Calculated properties

ordered In1.5Al0.5O3 in R-3, R3 chemical order, 12% hetero-pairs by SevenNet-0 (machine-learned potential) => transverse elastic wave velocity in the polycrystal 3.034 km s⁻¹, Debye temperature Θ_D from the average sound velocity 441.6 K
BaCa3 in Fm-3m, on the lattice of BaSr3 by PBEsol => nearest-neighbor distance averaged over all atoms 4.105 Å, mean Ca-site bond distance (CN = 8) 4.105 Å
CdZn5Te6 in C222 by MACE-MPA-0 (machine-learned potential) => frequency of the lowest Γ-point optical mode (negative values denote imaginary frequencies) 28.43 cm-1
W6ZnSiS6 in P-6 by PBE => density ρ 9.255 g/cm^3, nearest-neighbor distance averaged over all atoms 2.512 Å, cell parameter a 7.954 Å, lattice constant c 4.548 Å, mean S-site bond distance (CN = 6) 2.653 Å
IrRh2Co9 in P-62m, biaxially strained by +2.25% in the (0001) plane by PBEsol (remark: doubtful: the average over energy may be far from the value at the Fermi level itself, and can even change the other way) => electronic density of states near the Fermi level (within about 0.4 eV) 1.184 states/eV per atom
K2Hg3Ge2S8 in C2, -3% uniaxial strain along [100] by HSE06@PBE => calculated min. direct gap 3.046 eV
EuY2Ni9Ga6 in P6/mmm by PBE+U => cell parameter a 9.057 Å, lattice constant c 3.875 Å
zinc-blende Si0.5Ge0.5 in F-43m by HSE06 => calculated min. direct gap 2.193 eV
L12 Fe3Pt in Pm-3m, +1.2% biaxial strain in the (001) plane by r2SCAN => net magnetic moment μ 2.3 μB per atom; vs experimental value: unstrained Fe0.75Pt0.25 (Pm-3m): saturation moment per atom = 2.15 μB
ZrMo3Te8 in Pm by rVV10 => electronic density of states near the Fermi level (within about 0.4 eV) 0.531 states/eV per atom
Sc2In3GaN6 in Cm by PBE (remark: doubtful) => harmonic mean of the directional hole effective masses 0.495 m_0
ordered Hf0.5Zr0.5N in P-6m2, +3.6% [0001] uniaxial strain by PET-MAD-S 1.6 (machine-learned potential) => strain energy 22.65 meV/atom, uniaxial normal stress (compression negative) 17.15 GPa